Computed values

formula & space group & system & functional & remark & computed E_g [eV] & experiment \\
\hline
Pb5Ge2S5Se2 & R3m & - & HSE06 & - & 0.8 & - \\
Mg5SSe4 & #139 & biaxially strained by -1.5% in the (001) plane & CAM-B3LYP & doubtful: the k-mesh, or the interpolation on it, may be too coarse & 6.2 & - \\
WHfS4 & P-6m2 & - & HSE06+D3(BJ) & - & 0.0 & - \\
Rb5NaSOTe & #99 & - & r2SCAN & - & 1.4 & - \\
VRuPtPd & Pmmm & - & PBEsol & - & 0.0 & - \\
TiNBr & #166 & lattice parameters set to ZrNBr values & DD-r2SCANH+SOC & - & 2.2 & - \\
Ta2Se & #129 & biaxially strained by +3% in the (001) plane & HSE06+D3(BJ) & - & 0.0 & unstrained Ta2Se (P4/nmm): band gap = 0 eV (a metal, no gap) \\
Hf2SSe2Te & #156 & lattice parameters set to Ge2SSe2Te values & SCAN+rVV10 & - & 0.0 & - \\
BaSrBi2S5 & #8 & [100]–[010] shear strain: +3.6% & DD-r2SCANH & - & 2.2 & - \\
IrAuCu2 & #160 & - & r2SCAN & - & 0.0 & - \\
RbScS2 & #194 & lattice parameters set to CsScS2 values & revTPSS & - & 1.9 & - \\
MgCaScIn & #216 & - & HSE06 & - & 0.0 & - \\